DFT results

Q: What does LAK give for Ge3HfSi2N8 [C2]?
A: The calculated band gap is 2.83 eV.

Task: estimate the DFT-PBE result for the (11-20) surface of GaAlN2 [P3m1] (7.9 Å film).
Answer: calculated band gap 2.04 eV

Task: estimate the DFT-PBE result for the (110) surface of CuAlTe2 [I-42d] (8.6 Å film).
Answer: calculated band gap 0.99 eV
Measurements on bulk CuAlTe2 (I-42d) find a band gap of 2.06 eV (approximate).

Q: What does DFT-HSE06 give for Lu2ScAlO6 [R3]?
A: The calculated band gap is 6.48 eV.

Task: estimate the DFT (LDA) result for a (111)-oriented slab of palladium (Pd) (~11 Å thick, outermost Pd replaced by Co).
Answer: calculated band gap 0.00 eV

Task: estimate the rev-vdW-DF2 result for ZrTi2SnS8 [P2] (remark: doubtful: the cell's symmetry or starting geometry may have kept it from a lower structure).
Answer: calculated band gap 0.00 eV

Task: estimate the vdW-DF2 result for a (111) film of Mo (about 8 Å thick).
Answer: calculated band gap 0.00 eV

Q: What does AM05 give for a (110)-oriented surface of B1 barium monoxide (t_film = 5.9 Å)?
A: The calculated band gap is 0.99 eV.
Experiment gives bulk BaO (rocksalt, Fm-3m) a band gap of 4.0 eV.

Task: estimate the rev-vdW-DF2 result for a (100)-oriented surface of Hf5ZrN6 [C2/m] (t_film = 13.5 Å).
Answer: calculated band gap 0.00 eV

Q: What does r²SCAN+D3(BJ) give for an ultrathin sheet of Ta2PdSe6 [C2/m] (number of layers: 2)?
A: The calculated band gap is 0.00 eV.
As measured, bulk Ta2PdSe6 (C2/m) has a band gap of 0 eV (a metal, no gap).

Task: estimate the DFT-HSE06 result for 4H-tin(IV) sulfide.
Answer: calculated band gap 2.13 eV
In experiments on it, the band gap is 2.22 eV (4-layer polytype, optical absorption).

Q: What does PBEsol+D3(BJ) give for an ultrathin sheet of antimony tritelluride (Sb2Te3) [R-3m] (1L nanosheet)?
A: The calculated band gap is 0.74 eV.
As measured, bulk Sb2Te3 (rhombohedral, R-3m) has a band gap of 0.3 eV.

Task: estimate the DFT-PBEsol result for a (10-11)-oriented surface of BaCd2Sb2 [P-3m1] (t_film = 7.5 Å).
Answer: calculated band gap 0.63 eV

Task: estimate the DFT-PBE result for a (100)-oriented surface of Mn2GaSi [Pmn2_1] (t_film = 3.8 Å).
Answer: calculated band gap 0.00 eV

Q: What does HSE06@PBE give for CdMgZn2Se2Te2 [Cmm2]?
A: The calculated band gap is 1.64 eV.

Q: What does WC give for Co2GaAs [P21]?
A: The calculated band gap is 0.00 eV.

Q: What does HSE06@PBE give for a (110)-oriented surface of vacancy-ordered double perovskite caesium hexachloroplumbate(IV) (t_film = 11.5 Å)?
A: The calculated band gap is 2.55 eV.

Q: What does LAK give for RuRh3 [Imm2]?
A: The calculated band gap is 0.00 eV.

Q: What does HSEsol give for lanthanum orthotantalate (LaTaO4) [C2/m]?
A: The calculated band gap is 5.10 eV.

Task: estimate the DFT-PBE result for a (001)-oriented surface of bcc indium metal (t_film = 7.4 Å).
Answer: calculated band gap 0.00 eV
In the lab, bulk In (I4/mmm) shows a band gap of 0 eV (a metal, no gap).

Q: What does PBE0@PBE give for aluminium sulphide (Al2S3) [R-3c]?
A: The calculated band gap is 4.09 eV.
Experimentally, Al2S3 (wurtzite) has a band gap of 4.1 eV (298 K).

Q: What does optB88-vdW give for a (010)-oriented surface of WZrSi2 [Pmc2_1] (t_film = 14.9 Å)?
A: The calculated band gap is 0.00 eV.

Q: What does GLLB-SC give for a sheet of InGaSeTe [R3m] (1 layer)?
A: The calculated band gap is 1.06 eV.

Task: estimate the HSE06@PBE result for an ultrathin sheet of Sn2SSe [Amm2] (number of layers: 3).
Answer: calculated band gap 1.02 eV